Simulation summary

With GLLB-SC, we obtain for orthorhombic AuNCO (Cmcm) (pressurized to 8 GPa) (remark: doubtful) a directional harmonic mean hole mass ⟨1/m$_h$*⟩⁻¹ of 0.534 m₀.
Calculations on Ca2CrO4 (I4/mmm) (spins alternating (001) planes) with hybrid DFT (HSE06) yield a largest local spin magnetic moment μ$_{spin}$ of 1.874 μB.
With DFT (r2SCAN), we obtain for monoclinic Zn$_2$CdMg$_3$Te$_6$ (Cm) a formation enthalpy of -0.80 eV per atom.
With DFT (r2SCAN), we obtain for PbCoS2 (P4/nmm) (on the lattice of BaCoS2) a ⟨d$_{NN}$⟩ of 2.504 Å and a Pb-site bond length averaged over the 14 nearest neighbours of 3.570 Å.
With MACE-MPA-0 (machine-learned potential), we obtain for tetragonal AlW$_6$Nb (P4/mmm) a min. optical phonon freq. at Γ (imag. as negative) of 107.1 cm-1.
With DFT (PBEsol), we obtain for TiMo2TaS8 (P-6m2) an average DOS within approximately ±0.4 eV of the Fermi level of 0.305 states/eV per atom.
Calculations on trigonal ZnCd$_5$S$_3$Se$_3$ (P3m1) (ε$_{biax}$ = -2.25% in the (10$\bar{1}$0) plane) with DFT (PBEsol) yield a calculated smallest valence-to-conduction band gap at the same k-point of 0.605 eV.
With rMS-RPBEl, we obtain for Ca2Se3 (P-1) a volume per atom of 27.7 Å³/atom.
Calculations on BiVCl6 (R-3) (+2% uniaxial strain along [0001]) with SevenNet-0 (machine-learned potential) yield an E(ε) − E(0) of 0.919 meV per atom and a σ$_{uniaxial}$ (tensile > 0) of 0.540 GPa.
Calculations on Gd2S3-type Y2O3 (Pnma) (at 2.5 GPa) with DFT (r2SCAN) yield a volume per atom of 12.6 Å³/atom. Experimentally, Y2O3 (Ia-3) at ambient pressure has a volume of 14.87 Å³/atom (diffraction).
With rev-vdW-DF2, we obtain for cubic RuKO$_3$ (Pm$\bar{3}$m) a volume per atom of 11.7 Å³/atom.
With hybrid DFT (HSE06), we obtain for orthorhombic VBa$_2$O$_3$H (Immm) (pressurized to 3 GPa) (remark: doubtful: the result may have an error that comes from the set-up or the analysis) a largest local spin magnetic moment μ$_{spin}$ of 1.527 μB.